Calculations on InAl3AsSb3 (Pmm2) with hybrid DFT (HSE06) yield a theoretical E_gap of 1.21 eV.

With r2SCAN-L, we obtain for Ti2Co (I4/mmm) (-1.2% strain applied along the [110] axis) a theoretical E_gap of 0.00 eV. Experiment gives unstrained Ti2Co (Fd-3m) a band gap of 0 eV (a metal, no gap).

With r2SCAN+rVV10, we obtain for WRe2S2Se2Te2 (P3m1) a theoretical E_gap of 0.00 eV.

With hybrid DFT (HSE06), we obtain for KLiZnS2 (I-4m2) (on the lattice of RbLiZnS2) a theoretical E_gap of 3.49 eV.

Calculations on SiGe4 (R-3m) (-2% biaxial strain in the (11-20) plane) with DFT (PBEsol) yield a theoretical E_gap of 0.00 eV. Measurements on unstrained Ge0.8Si0.2 (diamond, random alloy, Fd-3m) find a band gap of 0.85 eV (300 K).

Calculations on TaMoAuAl5 (Pmm2) with PBEsol+DMFT yield a theoretical E_gap of 0.00 eV.

With hybrid DFT (HSE06), we obtain for V6AlSn (R-3) a theoretical E_gap of 0.00 eV.

Calculations on C18H12N4 (P-1) (at 1 GPa) with PBEsol+D3 yield a theoretical E_gap of 1.38 eV.

Calculations on monoclinic Y2O3 (C2/m) (at 5 GPa) with hybrid DFT (HSE06) yield a theoretical E_gap of 5.69 eV. In experiments on Y2O3 (cubic, Ia-3) at ambient pressure, the band gap is 5.6 eV.

With LAK, we obtain for sphalerite (zinc(II) sulfide) a theoretical E_gap of 3.11 eV. When it is measured, the band gap is 3.68 eV (zincblende, 300 K).

Calculations on PbGe2Br6 (C2/m) with HSE03 (remark: doubtful: the cells may differ in a second way, such as a distortion that only some of them made, so their differences needn't come from the stated change) yield a theoretical E_gap of 3.80 eV.

Calculations on lanthanum polonide (Fm-3m) with hybrid DFT (HSE06) yield a theoretical E_gap of 0.00 eV.

Calculations on ScAgOSe (P4/nmm) with hybrid DFT (HSE06) yield a theoretical E_gap of 2.06 eV.

Calculations on Nb8CuNi3 (C2/m) with hybrid DFT (HSE06) yield a theoretical E_gap of 0.00 eV.

Calculations on Au2PSe (R-3m) with HSE12s yield a theoretical E_gap of 0.00 eV.

Calculations on Ga3AlN3P (R3m) (-0.5% biaxial strain in the (0001) plane) with DFT (PBEsol) yield a theoretical E_gap of 0.16 eV.